At the revPBE level, defect chalcopyrite ZnGa2Se4 [I-4] shows an E_form of -0.62 eV atom⁻¹.

At the HSE06+D3 level, Pb3(B3O7)(NO3) [No. 62] shows an E_form of -1.65 eV atom⁻¹.

According to rev-vdW-DF2, rock-salt SrTe [No. 225] has an atomic volume of 36.9 Å^3/atom.

Measurements on Sb2Te3 (R-3m) find a volume of 31.97 Å³/atom (302 K, diffraction). According to PET-OMat (a learned potential that was trained on PBE), at its own relaxed structure and not DFT's, rhombohedral Sb2Te3 [No. 166] has an atomic volume of 36.2 Å^3/atom.

According to r²SCAN, chalcopyrite-type ZnGeP2 (remark: the highest of several in any direction) has an ωLO(Γ) of 403 cm⁻¹.

In experiments on TiB2 (P6/mmm), the bulk modulus is 237 GPa. According to PBEsol, Reuss's bound at 300 K, on the crystal relaxed again in that, AlB2-type TiB2 has a bulk elastic modulus of 254 GPa.

Experiment gives CaTa4O11 (P6322) a band gap of 4.5 eV (optical transmission). At the HSE06+D3 level, CaTa4O11 [P6322] shows a calculated band gap Eg of 5.23 eV.

According to HSE, Cd4As2Br3 [No. 205] has an E_form of -0.61 eV atom⁻¹.

Experiment gives SrIn2As2 (P63/mmc) a = 4.222, c = 18.11 Å (hexagonal EuIn2P2 type, single crystal, 200 K, single-crystal X-ray diffraction). According to vdW-DF-cx, SrIn2As2 [No. 194] has a unit-cell edge length a of 4.240 Å and a cell length c of 18.018 Å.

According to HSE, Tl2Hg3Te4 [No. 15] has a unit-cell edge length a of 13.171 Å, a lattice parameter b of 7.358 Å, a cell length c of 14.456 Å and a β angle of 116.43 °.

In experiments on Cu2ZnGeSe4 (I-42m), the volume is 21.73 Å³/atom (diffraction). At the revPBE level, stannite Cu2ZnGeSe4 [I-42m] shows an atomic volume of 23.2 Å^3/atom.

As measured, CdCl2 (R-3m) has a formation enthalpy of -391.5 kJ/mol (C19, 298.15 K). According to HSE06+D3, CdCl2 [No. 166] has an E_form of -1.30 eV atom⁻¹.

Experiment gives ErFeO3 (Pnma) an ordered moment of 4.62 μB (for Fe, 43 K, neutron powder diffraction). According to HSE06+D3, ErFeO3 [Pnma] (remark: 4f moments left out) has a site-resolved spin magnetic moment of Fe of 3.96 Bohr magnetons.

According to optB86b-vdW, Fe2P-type Pd2Ge has an atomic volume of 15.0 Å^3/atom.

According to revPBE+D3, Sm2Mn3Sb4S12 [No. 12] (remark: D3 may have made this false; in its own antiferromagnetic order; 4f moments left out) has a magnetization M of 0.00 μB/atom.

Measurements on Cs2CuCl4 (Pnma) find a = 9.76, b = 7.609, c = 12.397 Å (diffraction, on the paper's own axes). According to r2SCAN+U+rVV10, Cs2CuCl4 [No. 62] has a unit-cell edge length a of 9.674 Å, a lattice parameter b of 7.489 Å and a cell length c of 12.217 Å.